Task: estimate the rVV10 result for SiP (C2/m, no. 12) (-1.5% uniaxial strain along [010]) (remark: without LO-TO splitting).
Answer: top zone-centre optical mode 529 cm-1
In the lab, unstrained SiP (Cmc21) shows a highest zone-centre phonon of 554 cm⁻¹ (polarised Raman).

Q: What does r²SCAN give for MgCN₂ (R3̄m, no. 166) (-2% biaxial strain in the (0001) plane)?
A: The a-axis length is 3.199 angstrom, the lattice parameter c is 14.21 angstrom, the ρ is 2.545 g cm⁻³, the average nearest-neighbor distance ⟨dNN⟩ is 1.460 angstrom, the shortest center-to-vertex distance in the C coordination polyhedron is 1.221 angstrom and the first-shell C bond distance (max.) is 1.221 angstrom.
Measurements on unstrained MgCN2 (R-3m) find a = 3.273, c = 14.128 Å (powder X-ray diffraction).

Q: What does GGA-PBEsol give for PdCuZn₂ (Fm3̄m, no. 225) (on the lattice of PdCuAl2)?
A: The DOS near EF (about ±0.2 eV) is 0.311 states/eV per atom, the Fermi velocity averaged over the Fermi surface is 11.13 10⁵ m/s, the free-carrier plasma energy averaged over all directions is 8.831 eV and the ρ0λ averaged over transport directions is 7.216 10⁻¹⁶ Ω m².

Task: estimate the vdW-DF3-opt1 result for AgBi₃S₆ (P1̄, no. 2).
Answer: computed band gap 0.00 eV